First-principles data

Formula, Symmetry, System, Functional, Remark, Calculated band gap [eV], expt.
hafnium zirconium titanium oxide HfZr₂TiO₈, "C222, #21", "+3% (010) biaxial strain, out-of-plane dimension fixed", DSH, -, 5.53, -
zirconium monogermanide, "Pnma, #62", -, DFT (r2SCAN), -, 0.00, "band gap 0 eV (metallic, no gap)"
RhSbS, Pmn21, +0.75% uniaxial strain along [100], hybrid DFT (HSE06), -, 0.63, -
magnesium yttrium selenide MgY₂Se₄, "Aem2, #39", -, B3PW91, -, 3.39, -
indium aluminum arsenide In₆AlAs₇, "R3m, #160", -, hybrid DFT (HSE06), -, 0.61, -
zirconium hafnium aluminum nitride Zr₄HfAlN₆, "C2/m, #12", "+1% (001) biaxial strain, out-of-plane dimension fixed", DFT-PBEsol, -, 0.00, -
Li2Al2SeS3, P1, -, SOGGA11-X, -, 6.27, -
RbPbGeO₃F, "P6̄m2, #187", same cell size and shape as CsPbGeO₃F, hybrid DFT (HSE06), -, 4.22, -
hexagonal zirconium(II) oxide, -, at 20 GPa, hybrid DFT (HSE06), -, 0.00, -
alpha-tungstia, "P4/nmm, #129", -, DFT (r2SCAN), -, 0.91, WO3 (P21/c): band gap 2.8 eV (n-type)
gamma-GeSe, P63mc, -, BEEF-vdW, doubtful: it relaxed to a cell whose proportions differ from the given one's by over 8%, 0.31, "GeSe (P63mc): optical gap 0.5 eV (nanostructure, doped, 295 K, synchrotron FTIR absorbance)"
Ni₂Ag₂In₅Bi intermetallic, "P3m1, #156", at 1 GPa, DFT-PBEsol, -, 0.00, -
Mn2Co2PdPt5Ni6, Fmm2, -, DFT-PBEsol, -, 0.00, -
BaTl₂Se₂O₈, "R3̄m, #166", +5.4% [0001]/[112̄0] shear strain, DFT (r2SCAN), -, 4.11, -
bromoform (CHBr₃), "P6₃, #173", -, MVS, -, 4.16, -
As₂S₂Se, "R3m, #160", -, DD-RSH-CAM, -, 0.99, "As2S2Se (amorphous): optical gap 1.79 eV (298 K, glass; edge at 15% transmission, 0.178 cm thick (absorption about 8 cm-1), optical transmission)"